Simulation summary

GFN1-xTB (tight binding) predicts that Sn2GeSi5 (space group No. 156) (ε_biax = -1.6% in the (0001) plane) has an average volume per atom of 24.2 A^3/atom.

Stillinger-Weber (force field) gives Cd4Zn2Se2Te3S (space group No. 1) (+2% (100) biaxial strain, out-of-plane dimension fixed) a minimum optical phonon frequency ω_min at the Γ point (imaginary modes negative) of 64.90 1/cm.

PET-OMAD-S (machine-learned potential) gives Ba2Ag2Al (space group No. 71) (constrained to the Sr2Ag2Al lattice) (remark: without LO-TO splitting) an ω_max(Γ) of 255 1/cm.

PBEsol predicts that LaBi2O4I (space group No. 123) has an average volume per atom of 19.1 A^3/atom. Experimentally, it has a volume of 19.32 Å³/atom (diffraction).

r2SCAN+D4 predicts that gamma-InSe (space group R3m) has an average volume per atom of 29.8 A^3/atom.

HSE06 gives Sc2In2S (space group No. 166) (uniaxially strained by -1.5% along [11-20]) an average volume per atom of 22.3 A^3/atom.

HSE06 predicts that Na3TaSe3S (space group No. 8) has a hole effective mass mh* harmonically averaged over directions of 1.732 m_0, a shear modulus (VRH average) of 5.69 GPa, a Hill-averaged Young's modulus of 15.64 GPa, a highest zone-center phonon frequency of the computed cell of 415.3 1/cm, a ΔE_mix vs. I-42m Na3TaS4 and I-42m Na3TaSe4 of -0.006 meV/atom and an isotropic Poisson ratio (VRH) of 0.375.

PBEsol predicts that Zr8Pd (space group No. 139) has an elastic stiffness constant C33 of 125.1 GPa, an elastic stiffness constant C44 of 32.78 GPa, an isotropic Poisson ratio (VRH) of 0.393, an aggregate compressional wave velocity VP of 4.325 km/s, a transverse acoustic velocity vT in polycrystalline form of 1.816 km/s and a Debye temperature from elastic constants of 221.9 K.

r2SCAN+rVV10 gives Ta2V3Mn (space group R-3m) a heat of formation of -0.21 eV atom⁻¹.

HSE06 predicts that Nb5AlC2 (space group P-6m2) has a DOS near EF (about ±0.2 eV) of 0.474 states/eV per atom.

r2SCAN gives L21 MnRu2Sb an average volume per atom of 14.9 A^3/atom.

PBEsol+D3(BJ) gives GaAl3PBi3 (space group Cm) (remark: doubtful: it includes the strain energy of another functional's geometry) a heat of formation of 0.07 eV atom⁻¹.

MACE-MPA-0 (machine-learned potential) predicts that D022 VAl3 (remark: without LO-TO splitting) has an ω_max(Γ) of 330 1/cm.

PBEsol gives Cd6Te5Se (space group No. 8) (ε_biax = +2.25% in the (010) plane) (remark: without LO-TO splitting) an ω_max(Γ) of 165 1/cm.

GFN1-xTB (tight binding) predicts that InAl4BAs6 (space group No. 156) has a minimum optical phonon frequency ω_min at the Γ point (imaginary modes negative) of -34.21 1/cm.

optB88-vdW predicts that AgAuAs2O4 (space group No. 6) has an electron effective mass m* of 0.57 m_0.

r2SCAN predicts that Lu2Cu2S2TeSe (space group No. 8) has a heat of formation of -1.35 eV atom⁻¹.

HSE06 predicts that Na3Hg2In3Te8 (space group No. 81) (pressurized to 1.5 GPa) has a computed band gap of 1.36 eV.

r2SCAN gives Zr3Sn (space group No. 63) a minimum optical phonon frequency ω_min at the Γ point (imaginary modes negative) of 83.42 1/cm.

r2SCAN predicts that KSe8 (space group I4/mmm) has a minimum optical phonon frequency ω_min at the Γ point (imaginary modes negative) of -101.8 1/cm.

r2SCAN gives MgLa2SiO6 (space group No. 87) (remark: without LO-TO splitting) an ω_max(Γ) of 775 1/cm.

HSE06 predicts that Ta2Nb3Mn (space group R-3m) has a heat of formation of 0.25 eV atom⁻¹.

SCAN+rVV10 predicts that BeAu2 (space group No. 139) has a computed band gap of 0.00 eV.

LAK gives delafossite AgAlO2 (space group No. 166) (ε_biax = +0.5% in the (0001) plane) an average volume per atom of 11.5 A^3/atom. In experiments on unstrained AgAlO2 (P63/mmc), the volume is 11.09 Å³/atom (diffraction).

LDA gives Ba3STe2 (space group No. 164) (remark: without LO-TO splitting) an ω_max(Γ) of 188 1/cm.

r2SCAN gives SrLa2O4 (space group No. 12) (remark: doubtful: it includes the strain energy of another functional's geometry) a heat of formation of -3.40 eV atom⁻¹.

PBEsol gives Pb3CdSe4 (space group C2/m) (remark: without LO-TO splitting) an ω_max(Γ) of 150 1/cm.

r2SCAN predicts that ScGaO3 (space group No. 12) has an electron effective mass m* of 0.42 m_0.

r2SCAN gives Ga4NP2Sb (space group No. 115) a density ρ of 5.082 g/cm^3, an average nearest-neighbor distance of 2.285 Å, an a-axis lattice constant of 3.827 Å, a lattice parameter c of 10.63 Å and a mean distance between the gallium site and the 4 closest atoms of 2.341 Å.

LDA gives KNaTiF6 (space group No. 149) (ε_biax = +2% in the (10-10) plane) an average volume per atom of 15.4 A^3/atom.

PBEsol+D3(BJ) predicts that Li2HgSiSe2Te2 (space group No. 42) has a computed smallest valence-to-conduction band gap at the same k-point of 0.799 eV.

r2SCAN predicts that SnGeSi6 (space group P-42m) (+1.2% biaxial strain in the (001) plane) has a lattice strain Δd/d0 of the (001) planes of -0.914 %.